First-principles data

Crystal & Symmetry & Case & Method & Remark & Result & measured \\
\hline
N$_3$NbTiZr & I4mm & - & mBEEF & - & theoretical E$_g$ 0.0 eV & - \\
Cd$_2$Mg$_2$STe$_3$ & Cm & -3.6% (001) biaxial strain, out-of-plane dimension fixed & r²SCAN & - & energy relative to the unstrained structure 26.34 meV atom⁻¹; ⟨σ$_∥$⟩ (tension positive) -3.988 GPa & - \\
K$_2$Nb$_3$O$_9$Rb & P3m1 & - & r²SCAN & - & average electron effective mass 0.87 m₀ & - \\
CdPb$_2$S$_3$ & Immm & - & MACE-MPA-0 (machine-learned potential) & - & B$_0$ 52 GPa & - \\
PdTa$_2$ & Fmmm & - & PBEsol+DMFT & - & largest paramagnetic-state d-shell local moment at long times 0.017 μB; largest instantaneous d-electron local moment 0.795 μB; mass enhancement m*/m 1.005 & - \\
InNaS$_2$ & R$\bar{3}$m & - & r²SCAN & - & theoretical minimum direct energy gap 2.522 eV & - \\
MgSSeZn & P$\bar{4}$m2 & - & RS-DDH+SOC & - & theoretical E$_g$ 3.5 eV & - \\
AsBi$_2$Ca$_4$Mg$_2$Sb & Cm & - & GGA-PBEsol & doubtful: the gap is so narrow that the bands may be inverted & directional harmonic mean hole mass ⟨1/m$_h$*⟩⁻¹ 0.182 m₀ & - \\
Al$_3$As$_3$Ga$_4$Sb$_4$ & R3m & - & PET-OMAD-S (machine-learned potential) & - & formation energy per atom -0.2 eV atom⁻¹ & - \\
HfOV$_2$ & Cmmm & - & GGA-PBEsol & - & near-Fermi-level density of states (DOS, window half-width ≈ 0.2 eV) 1.054 states/eV per atom; average v$_F$ 2.106 10⁵ m/s; spin polarisation near the Fermi level 3.64 %; maximum spin magnetic moment on a single atom 0.118 μB & - \\
Ba$_4$O$_5$Zn & I4 & - & GGA-PBEsol & - & theoretical E$_g$ 2.4 eV & - \\
alpha-titanium & - & +1.5% (10$\bar{1}$0) biaxial strain, out-of-plane dimension fixed & HSE06 & - & near-Fermi-level density of states (DOS, window half-width ≈ 0.2 eV) 0.569 states/eV per atom; average v$_F$ 4.176 10⁵ m/s & - \\
AlCu$_2$Rh & P4/mmm & - & GGA-PBEsol & - & theoretical E$_g$ 0.0 eV & - \\
AgAs$_3$Ti$_2$ & P$\bar{4}$m2 & - & GGA-PBEsol & - & near-Fermi-level density of states (DOS, window half-width ≈ 0.2 eV) 0.508 states/eV per atom; shear modulus (VRH average) 39.62 GPa; isotropic Young's modulus in the Voigt–Reuss–Hill (VRH) scheme 107.4 GPa; C11 197.7 GPa; C12 116.7 GPa; C13 74.13 GPa & - \\
C$_4$MoTi$_4$V$_3$ & R3m & - & r²SCAN+SOC & - & formation energy per atom -0.6 eV atom⁻¹ & - \\
AlNi$_3$Zn$_2$ & Cmmm & - & GGA-PBEsol & - & volume per atom 12 Å3/atom & - \\
Hf$_2$N$_2$Ti & R$\bar{3}$m & [0001], [1$\bar{1}$00] shear strain component = +2.25% & GGA-PBEsol & without LO-TO splitting & top zone-centre optical mode 518 cm⁻¹ & - \\
MgAgSb (magnesium silver antimonide) & F$\bar{4}$3m & - & HSE06 & - & theoretical E$_g$ 0.0 eV & MgAgSb (I-4c2): band gap 0.16 eV (estimate from experiment) \\
AlGa$_3$In$_3$Sb$_7$ & R3m & - & SevenNet-l3i5 (machine-learned potential) & - & shear modulus (VRH average) 14.91 GPa; isotropic Young's modulus in the Voigt–Reuss–Hill (VRH) scheme 38.78 GPa; C11 56.04 GPa; C12 23.48 GPa; C13 19.38 GPa; C33 55.23 GPa & - \\
LaGdGa2Al6 & Amm2 & - & PET-OMat-S (machine-learned potential) & - & volume per atom 20 Å3/atom & - \\
CsAgBr2 & P4/nmm & - & MACE-MPA-0+D3(BJ) (machine-learned potential) & - & formation energy per atom -1.3 eV atom⁻¹ & - \\
Al$_3$RhTa$_2$ & P6$_3$/mmc & - & SevenNet-l3i5 (machine-learned potential) & - & lowest zone-center optical phonon frequency (negative if imaginary) 64.31 cm⁻¹ & - \\
BrSe$_2$ & C2/m & - & r²SCAN+D3(BJ) & - & D$_{calc}$ 4.706 g/cm3; ⟨d$_{NN}$⟩ 2.562 Å; cell length a 13.17 Å; b 3.649 Å; lattice parameter c 7.652 Å; cell angle beta (conventional cell) 114.1 degrees & - \\
hcp cobalt metal & - & [1$\bar{1}$00], [0001] shear strain component = +4.5% & PET-OMat-S (machine-learned potential) & without LO-TO splitting & top zone-centre optical mode 271 cm⁻¹ & - \\